r²SCAN predicts that V5Se4 in I4/m has a lattice constant a of 9.275 Å, a lattice constant c of 3.339 Å, a density of 6.598 g/cm³, a mean distance to the nearest neighbour of 2.484 Å, a shortest distance from Se to its first shell of neighbours of 2.465 Å and a longest distance from Se to its first shell of neighbours of 2.638 Å.

GGA-PBEsol gives HfAgF6 in I4/mmm a lattice constant a of 5.893 Å, a lattice constant c of 8.377 Å, a density of 4.571 g/cm³ and a mean distance to the nearest neighbour of 2.009 Å.

HSE predicts that Hf3TiO8 in R-3m (at 4 GPa) has a lattice constant a of 3.508 Å, a lattice constant c of 34.01 Å, a density of 9.776 g/cm³, a mean distance to the nearest neighbour of 2.109 Å, a shortest distance from O to its first shell of neighbours of 2.014 Å and a longest distance from O to its first shell of neighbours of 2.463 Å.

r²SCAN predicts that NbV5 in Cmmm has a lattice constant a of 4.294 Å, a lattice constant b of 12.99 Å, a lattice constant c of 3.035 Å, a density of 6.821 g/cm³, a mean distance to the nearest neighbour of 2.547 Å and a shortest distance from Nb to its first shell of neighbours of 2.629 Å.

r²SCAN+D3(BJ) predicts that C3H6N8O6 in P-1 (at 1 GPa) has a lattice constant a of 6.170 Å, a lattice constant b of 7.268 Å, a density of 1.946 g/cm³, a mean distance to the nearest neighbour of 1.161 Å, a shortest distance from C to its first shell of neighbours of 1.077 Å and a longest distance from C to its first shell of neighbours of 1.418 Å. Measurements on C3H6N8O6 (P-1) find a = 6.401, b = 7.644, c = 10.107 Å (single crystal, 298 K, single-crystal X-ray diffraction, on the paper's own axes).

r²SCAN gives Zn2SiO4-V in Imma ((100) biaxial strain, ε = -3.6%) a lattice constant a of 5.935 Å, a lattice constant b of 11.10 Å, a lattice constant c of 8.093 Å, a density of 5.552 g/cm³, a mean distance to the nearest neighbour of 1.770 Å and a shortest distance from Si to its first shell of neighbours of 1.625 Å. In experiments on Zn2SiO4 (Imma), a = 5.74, b = 11.507, c = 8.396 Å (diffraction, on the paper's own axes). In experiments on unstrained Zn2SiO4 (beta (modified spinel), Imma), the density is 5.34 g/cm³.

r²SCAN predicts that SnGe4S3Te2 in I4mm has a lattice constant a of 4.074 Å, a lattice constant c of 29.70 Å, a density of 5.126 g/cm³ and a mean distance to the nearest neighbour of 2.588 Å.

r²SCAN predicts that Ti6O in P-31m has a lattice constant a of 5.103 Å, a lattice constant c of 4.726 Å, a density of 4.723 g/cm³, a mean distance to the nearest neighbour of 2.088 Å, a shortest distance from O to its first shell of neighbours of 2.088 Å and a longest distance from O to its first shell of neighbours of 2.088 Å. Experiment gives it a = 5.13, c = 4.74 Å (diffraction).

r²SCAN predicts that HfRuGe in Pnma has a lattice constant a of 6.432 Å, a lattice constant b of 4.136 Å, a lattice constant c of 7.409 Å, a density of 11.87 g/cm³, a mean distance to the nearest neighbour of 2.591 Å and a shortest distance from Ru to its first shell of neighbours of 2.473 Å.

r²SCAN predicts that FeB-type ZrGe has a lattice constant a of 7.099 Å, a lattice constant b of 3.914 Å, a lattice constant c of 5.410 Å, a density of 7.239 g/cm³, a mean distance to the nearest neighbour of 2.697 Å and a shortest distance from Ge to its first shell of neighbours of 2.649 Å.

r²SCAN gives Hf4NbN4 in I4/m (10 GPa) a lattice constant a of 6.954 Å, a lattice constant c of 4.481 Å, a density of 13.23 g/cm³, a mean distance to the nearest neighbour of 2.188 Å, a shortest distance from Hf to its first shell of neighbours of 2.183 Å and a longest distance from Hf to its first shell of neighbours of 2.241 Å.

r²SCAN gives beta-WB in Cmcm ((001) biaxial strain, ε = -1.2%) a lattice constant a of 3.124 Å, a lattice constant b of 8.349 Å, a lattice constant c of 3.130 Å, a density of 15.84 g/cm³, a mean distance to the nearest neighbour of 2.096 Å and a shortest distance from W to its first shell of neighbours of 2.316 Å. In the lab, WB (oC8, Cmcm) shows a = 3.19 Å (on the paper's own axes). In the lab, unstrained WB (β, Cmcm) shows a density of 16 g/cm³.